DFT results

formula, space group, case, functional, remark, result, lab value
Ru4ZnGa2Sn, P4/mmm, -, r2SCAN+rVV10, -, formation enthalpy -0.2 eV/atom, -
Y2ZnSe4, R-3m, -, r²SCAN, -, net magnetic moment μ 0.0 Bohr magnetons per atom, -
GeSe, Cmcm, -, r2SCAN+rVV10, -, volume 23 Å³/atom, GeSe (Pnma): volume = 22.57 Å³/atom (diffraction)
Ba3SnS5, P4/ncc, -, r²SCAN, -, density 4.35 g/cc; E_hull (compound itself excluded from the hull) 24 meV/atom; cohesive energy 4.49 eV/atom, -
La47MgNi15N, Cm, -, r²SCAN, -, volume 30 Å³/atom, -
Pt4Au3In(112), P4/mmm, -, RPBE, -, RPBE ΔE_ads(*O) 1.46 eV; ΔE_ads(OH) at the RPBE level 0.83 eV; RPBE-calculated ΔE_ads(O) − ΔE_ads(OH) 0.63 eV, -
CoPd(010), Cmcm, -, RPBE, -, RPBE ΔE_ads(*H) -0.12 eV; RPBE ΔE_ads(*S) -1.38 eV; ΔE_H* − ΔE_S* (RPBE) 1.25 eV, -
PdCd15Ge8Si8P32, P-4, -, r2SCANh, -, net magnetic moment μ 0.0 Bohr magnetons per atom, -
Cs2Ir2PtGe3, Cmcm, -, r²SCAN, -, formation enthalpy -0.3 eV/atom, -
Se2S, C2, -, r²SCAN, -, K0 13 GPa, -
Pd9B2, P-31m, -, r²SCAN, -, rigidity modulus 40 GPa; Young's modulus E 111 GPa, -
Cr2B9P13, P3m1, -, r²SCAN, -, net magnetic moment μ 0.0 Bohr magnetons per atom, -
BeWO4N2, P6_3mc, -, r2SCAN+rVV10, -, density 3.97 g/cc; E_hull (compound itself excluded from the hull) 48 meV/atom; cohesive energy 6.04 eV/atom, -
wurtzite-derived Zn3WN4(010), -, -, r²SCAN, "on (010), nearest to N and Zn", r2SCAN H2(g) dissociative chemisorption barrier 0.3 eV; r2SCAN activation energy for dissociation of adsorbed H2 0.41 eV; energy of the H2 dissociation transition state with the r2SCAN functional 0.30 eV, -
YHf2B6(30-32), P6/mmm, -, r²SCAN, -, surface energy γ 2.9 J/m^2, -
langbeinite-type Cs2Mg2W3O12, -, -, r²SCAN, -, volume 17 Å³/atom, "volume = 16.94 Å³/atom (296 K, diffraction)"
Tl3TaTe4, Pnma, -, r2SCAN+rVV10, -, density 7.33 g/cc; E_hull (compound itself excluded from the hull) 40 meV/atom; cohesive energy 3.50 eV/atom, -
CaRu2O6, P-31m, -, r²SCAN, -, rigidity modulus 49 GPa; Young's modulus E 129 GPa, -
Sc3Co7Ni5, Fm-3m, -, r²SCAN, -, formation enthalpy -0.2 eV/atom, -
LiMgSb, P6_3mc, interstitial H atom (H_{i}), r2SCAN+rVV10, -, H binding energy (one added atom) -1.21 eV; ΔV_rel(H_i) -4.7 Å³; M_tot(host cell + one H atom) − M_tot(host cell) 0.00 μ_B, -
Ca2AuSi3, Fmmm, -, r²SCAN, -, density 4.71 g/cc; E_hull (compound itself excluded from the hull) -75 meV/atom; cohesive energy 4.29 eV/atom; total DOS at the Fermi energy 0.12 per eV per atom, -
Rh2SiSb, P2_1/m, -, GGA-PBEsol, -, rigidity modulus 77 GPa; Young's modulus E 202 GPa, -
Si2(CN2)N2(100), Aea2, -, r²SCAN, -, ΔE_ads of undissociated CH4 at the r²SCAN level -0.10 eV, -
LiPt8Cu15(113), Fmmm, -, r²SCAN, -, ΔE_ads of undissociated H2O at the r²SCAN level -0.62 eV, -
Mg2MnN2, Ibca, -, r2SCAN+rVV10, -, largest site-resolved magnetic moment 3.60 μ_B; μ_0M_s 0.00 T; magnetic energy difference ΔE = E_other − EFM (lowest-energy other order) -349 meV per magnetic atom, -
LuGe2O5F, Pnma, -, r²SCAN, -, net magnetic moment μ 0.0 Bohr magnetons per atom, -
KTiW2Si6N12, P-62m, -, r²SCAN, -, density 5.01 g/cc; E_hull (compound itself excluded from the hull) 27 meV/atom; cohesive energy 6.03 eV/atom; total DOS at the Fermi energy 0.13 per eV per atom, -
Si35C37, P-4m2, -, r²SCAN, -, volume 10 Å³/atom, -
Y2(CN2)3, C2/m, -, r²SCAN, -, net magnetic moment μ 0.0 Bohr magnetons per atom, -
Sr4Bi2O, I4mm, -, G0W0@r2SCAN (with r2SCAN's spin-orbit coupling added), -, smallest direct bandgap in single-shot GW (G₀W₀) with spin–orbit effects 1.52 eV; calculated G0W0+SOC direct–fundamental gap difference 0.10 eV, -
LiOH·H2O, C222_1, -, HSE, -, calculated minimum vertical gap between the valence and conduction bands 6.77 eV, -
MoSi2N4, P63/mmc, "neutral N vacancy, N-rich", r²SCAN, -, formation enthalpy 4.4 eV, -